{"formula": "TlCuSe2", "sg": "I-42d", "xc": "LDA", "ΔHf [eV per atom]": -0.2, "experiment": "formation enthalpy = -97.91 kJ/mol (298 K, EMF with Cu4RbCl3I2 solid electrolyte)"}
{"formula": "Ba3V2O8", "sg": "R-3m", "xc": "B3LYP", "theoretical bandgap [eV]": 5.7, "experiment": "band gap = 3.57 eV (powder, UV-vis diffuse reflectance)"}